DFT results

Crystal  Symmetry  System  measured  Theory  Result
Os  P63/mmc  +0.8% biaxial strain in the (0001) plane  -  optB86b-vdW  mean density of states in a window of roughly ±0.2 eV centred on EF 0.621 states/eV per atom; Fermi-surface average of vF 7.696 10⁵ m/s; direction-averaged Drude plasma frequency 8.309 eV; intraband plasma frequency ωp (E ∥ ab) 7.772 eV; bare c-axis plasma frequency ωp,c 9.290 eV; ⟨ρλ⟩ (orientational average) 5.612 10⁻¹⁶ Ω m²
bcc V  -  under biaxial strain of +0.5% in the (001) plane  unstrained V (Im-3m): plasma energy = 5.29 eV (from infrared Drude fit, optical), plasma energy = 4.9 eV (295 K, Drude fit), plasma energy = 4.92 eV (from infrared Drude fit, optical)  DFT-PBE  mean density of states in a window of roughly ±0.2 eV centred on EF 1.806 states/eV per atom; Fermi-surface average of vF 3.873 10⁵ m/s; direction-averaged Drude plasma frequency 8.026 eV; intraband plasma frequency ωp (E ∥ ab) 8.003 eV; bare c-axis plasma frequency ωp,c 8.072 eV; ⟨ρλ⟩ (orientational average) 3.518 10⁻¹⁶ Ω m²
anti-rutile Ti2N  -  -  -  DFT-PBE  mean density of states in a window of roughly ±0.2 eV centred on EF 0.479 states/eV per atom
Ta3HfC4  P4/mmm, #123  -  -  DFT-PBEsol  mean density of states in a window of roughly ±0.2 eV centred on EF 0.308 states/eV per atom; GH 219.3 GPa; E_Hill 536.2 GPa; second-order elastic constant C11 596.5 GPa; second-order elastic constant C12 234.0 GPa; second-order elastic constant C13 137.1 GPa
B2 W0.5Mo0.5  -  -  -  PW91  mean density of states in a window of roughly ±0.2 eV centred on EF 0.528 states/eV per atom; direction-averaged Drude plasma frequency 7.674 eV; ⟨ρλ⟩ (orientational average) 6.843 10⁻¹⁶ Ω m²
Zr2TaNbN4  P-6m2  -  -  DFT-r2SCAN  mean density of states in a window of roughly ±0.2 eV centred on EF 0.382 states/eV per atom; GH 171.0 GPa; E_Hill 430.6 GPa; second-order elastic constant C11 552.9 GPa; second-order elastic constant C12 181.6 GPa; second-order elastic constant C13 152.6 GPa
TeSe3  R-3c  -  -  DFT-PBEsol  mean density of states in a window of roughly ±0.2 eV centred on EF 0.523 states/eV per atom
TaSiC2  P3m1, #156  -  -  MS2  mean density of states in a window of roughly ±0.2 eV centred on EF 0.468 states/eV per atom; Fermi-surface average of vF 3.350 10⁵ m/s
LiIrGa2  Fm-3m, #225  -  -  DFT-PBEsol  mean density of states in a window of roughly ±0.2 eV centred on EF 0.385 states/eV per atom; Fermi-surface average of vF 8.162 10⁵ m/s; GH 43.60 GPa; E_Hill 118.5 GPa; second-order elastic constant C11 158.5 GPa; second-order elastic constant C12 130.7 GPa
SrAg5  P6/mmm  -  -  DFT-PBEsol  mean density of states in a window of roughly ±0.2 eV centred on EF 0.409 states/eV per atom
HfNbC2  P-3m1, #164  -  -  DFT-PBEsol  mean density of states in a window of roughly ±0.2 eV centred on EF 0.335 states/eV per atom; Fermi-surface average of vF 5.262 10⁵ m/s; GH 156.5 GPa; E_Hill 389.9 GPa; second-order elastic constant C11 474.6 GPa; second-order elastic constant C12 134.4 GPa
nickeline (NiAs)  -  -  -  optB88-vdW  mean density of states in a window of roughly ±0.2 eV centred on EF 0.604 states/eV per atom; Fermi-surface average of vF 5.541 10⁵ m/s